Simulation summary

Crystal  Space group  Case  Theory  Remark  Result  lab value
CoGe2  C2/m  -  r2SCAN meta-GGA  -  N(E) within ~0.2 eV of EF 0.459 states/eV per atom  -
Zr3Ti3N  P1  pressurized to 1.5 GPa  r2SCAN meta-GGA  -  longest Zr–neighbour distance in the first coordination sphere 2.252 Å; ΔV/V0 -1.212 %  -
Mo2Ni  I4/mcm  -0.8% biaxial strain in the (001) plane  GGA-PBEsol  -  N(E) within ~0.2 eV of EF 1.042 states/eV per atom; strain energy Es 2.470 meV per atom; mean in-plane stress σ∥ (positive = tensile) -3.470 GPa  -
Zr4MoGa  P4/mcc  -  OFR2  -  N(E) within ~0.4 eV of EF 1.045 states/eV per atom  -
Ti4AgAl5  P4/mmm  -  GGA-PBEsol  -  formation enthalpy -0.36 eV atom⁻¹  -
LaMnAl6  P4/mmm  ferromagnetic configuration  r²SCAN+rVV10  -  N(E) within ~0.4 eV of EF 0.360 states/eV per atom; spin polarization near the Fermi level -35.03 %; maximum site-projected spin moment 3.059 μ_B  -
SnSb2Te4  R-3m  -  r²SCAN+rVV10  -  calculated band-gap energy 0.36 eV  -
V6Cr2Mo3In  Immm  -  r2SCAN meta-GGA  -  longest Mo–neighbour distance in the first coordination sphere 3.057 Å  -
Ba2OPo  P4/nmm  -  r2SCAN meta-GGA  -  hole effective mass mh* harmonically averaged over directions 0.637 m0; Hill-averaged shear modulus GH 17.01 GPa; Hill-averaged Young's modulus 44.17 GPa; single-crystal elastic constant C11 61.71 GPa; single-crystal elastic constant C12 43.76 GPa  -
AuNa2AsS4  Pmn21  -  mBJ  -  hole effective mass mh* harmonically averaged over directions 1.415 m0  -
HTT La2NiO4  -  -  rMS-RPBEl  not the ground state  calculated band-gap energy 0.00 eV  band gap 4.0 eV (K2NiF4 type)
Li2HgGeS2Se2  Fmm2  (001) in-plane biaxial strain of -2%  G0W0+BSE  -  BSE refractive index at 589 nm 2.598  -
C2H6Cl5TaTe  Cmc21  -  r²SCAN+rVV10  -  atomic volume 17.3 Å^3/atom  volume 17.25 Å³/atom (100 K, diffraction)
MgMoF6  P-31c  -1.6% biaxial strain in the (0001) plane  CHGNet 0.3.0 (machine-learned potential)  -  strain energy Es 1.053 meV per atom; mean in-plane stress σ∥ (positive = tensile) -0.695 GPa  -
Pt2Pd5  C2/m  +2% biaxial strain in the (001) plane  WC  -  N(E) within ~0.2 eV of EF 2.013 states/eV per atom  -
LaTlSeTe  P-6m2  (0001) in-plane biaxial strain of -1.6%  PET-MAD-S 1.6 (machine-learned potential)  -  atomic volume 34.8 Å^3/atom  -